First-principles data

ScCl3 [R-3], +3% biaxial strain in the (0001) plane; PBE+D3(BJ) (remark: without LO-TO splitting); highest Γ-point phonon frequency: 333 cm⁻¹
zincblende CdTe, (111) biaxial strain, ε∥ = +2%, ε⊥ = 0; bond-order (force field) (remark: without LO-TO splitting); highest Γ-point phonon frequency: 176 cm⁻¹; vs lab value: unstrained CdTe (F-43m): highest zone-centre phonon = 141 cm⁻¹ (Raman scattering)
ZrSSe, sheet; PBE (remark: without LO-TO splitting); highest Γ-point phonon frequency: 311 cm⁻¹
D022 NbAl3 [I4/mmm, tetragonal], +0.75% shear, axes [110] and [001]; PBEsol (remark: without LO-TO splitting); highest Γ-point phonon frequency: 360 cm⁻¹
2H-SiC [P63mc, hexagonal]; WC (remark: without LO-TO splitting); highest Γ-point phonon frequency: 824 cm⁻¹; vs lab value: SiC (3C (zinc blende), F-43m): highest zone-centre phonon = 797.5 cm⁻¹ (292 K, FTIR reflectance)
InAlN2 [P3m1, trigonal], (0001) biaxial strain, ε∥ = +1.5%, ε⊥ = 0; PBE (remark: without LO-TO splitting); highest Γ-point phonon frequency: 666 cm⁻¹
HfCo [Pm-3m, cubic], in the TiCo lattice; PBE (remark: without LO-TO splitting); highest Γ-point phonon frequency: 230 cm⁻¹
MnTe [Fm-3m, cubic]; r²SCAN (remark: not the ground state; without LO-TO splitting); highest Γ-point phonon frequency: 109 cm⁻¹; vs lab value: MnTe (F-43m): highest zone-centre phonon = 190 cm⁻¹ (film, 17 K, Raman scattering)
NaCl-type SrTe; PBE (remark: without LO-TO splitting); highest Γ-point phonon frequency: 111 cm⁻¹
InSe, sheet; LDA (remark: without LO-TO splitting); highest Γ-point phonon frequency: 235 cm⁻¹
SrCaSn2O6 [I-42m, tetragonal]; LDA (remark: without LO-TO splitting); highest Γ-point phonon frequency: 772 cm⁻¹
cubic diamond (C); LDA (remark: without LO-TO splitting); highest Γ-point phonon frequency: 1346 cm⁻¹; vs lab value: highest zone-centre phonon = 1332 cm⁻¹ (diamond, single crystal, T2g, Raman)
ScAlN2 [P4/mmm, tetragonal]; PBE (remark: without LO-TO splitting); highest Γ-point phonon frequency: 615 cm⁻¹
ZnAl2SnO6 [P-3m1, trigonal]; MACE-MPA-0+D3(BJ) (machine-learned potential) (remark: without LO-TO splitting); highest Γ-point phonon frequency: 806 cm⁻¹
CuO [P42/mmc, tetragonal]; PBE (remark: without LO-TO splitting); highest Γ-point phonon frequency: 521 cm⁻¹; vs lab value: CuO (monoclinic tenorite, C2/c): highest zone-centre phonon = 633.5 cm⁻¹ (powder, in situ Raman)
TiO2-II [Pbcn]; PBEsol (remark: without LO-TO splitting); highest Γ-point phonon frequency: 804 cm⁻¹; vs lab value: TiO2 (rutile, P42/mnm): highest zone-centre phonon = 826 cm⁻¹ (B2g, highest Raman-active mode)
KAg2PS4 [I-42m, tetragonal], (100)-plane biaxial strain: +3%; PBEsol (remark: without LO-TO splitting); highest Γ-point phonon frequency: 510 cm⁻¹
antifluorite Li2Te [Fm-3m, cubic], +2.25% axial strain along [001] at fixed cross-section; PBE (remark: without LO-TO splitting); highest Γ-point phonon frequency: 293 cm⁻¹
Al2PAs [R3m, rhombohedral], at p = 1.5 GPa; PBEsol (remark: without LO-TO splitting); highest Γ-point phonon frequency: 426 cm⁻¹
SnS2, sheet; PET-MAD-S 1.6 (machine-learned potential) (remark: without LO-TO splitting); highest Γ-point phonon frequency: 367 cm⁻¹
GeSiO4 [Cmmm, orthorhombic], +2.4% axial strain along [100] at fixed cross-section; PBEsol (remark: without LO-TO splitting); highest Γ-point phonon frequency: 850 cm⁻¹
ScCu2PS2 [I4/mmm, tetragonal]; MACE-MPA-0 (machine-learned potential) (remark: without LO-TO splitting); highest Γ-point phonon frequency: 324 cm⁻¹
Ba2LaNbO6 [Fm-3m, cubic]; PET-OMat-S (machine-learned potential) (remark: without LO-TO splitting); highest Γ-point phonon frequency: 768 cm⁻¹
CdHgZnTe3 [P3m1, trigonal]; PBEsol (remark: without LO-TO splitting); highest Γ-point phonon frequency: 179 cm⁻¹
LiAuO [I4/mmm, tetragonal], in the LiAgO lattice; PBE (remark: without LO-TO splitting); highest Γ-point phonon frequency: 599 cm⁻¹
WS2 [P63/mmc, hexagonal], (0001)-plane biaxial strain: +3.6%; vdW-DF-cx (remark: without LO-TO splitting); highest Γ-point phonon frequency: 416 cm⁻¹; vs lab value: unstrained WS2 (P63/mmc): highest zone-centre phonon = 438.3 cm⁻¹ (powder, 300 K, infrared reflectance)
BiSbSe2Te, sheet, under an in-plane biaxial strain of +1.5%; PET-OMat-S+D3(BJ) (machine-learned potential) (remark: without LO-TO splitting); highest Γ-point phonon frequency: 184 cm⁻¹
fluorite-type PtAl2, (001)-plane biaxial strain: -1%; PBE (remark: without LO-TO splitting); highest Γ-point phonon frequency: 296 cm⁻¹
PtSe2, sheet; PW91 (remark: without LO-TO splitting); highest Γ-point phonon frequency: 227 cm⁻¹
Ga2SiO5 [Pnma]; SevenNet-0 (machine-learned potential) (remark: without LO-TO splitting); highest Γ-point phonon frequency: 1087 cm⁻¹
YScAlN3 [P3m1]; PET-OMAD-S (machine-learned potential) (remark: without LO-TO splitting); highest Γ-point phonon frequency: 675 cm⁻¹
SnGe [P63/mmc]; r²SCAN (remark: without LO-TO splitting); highest Γ-point phonon frequency: 138 cm⁻¹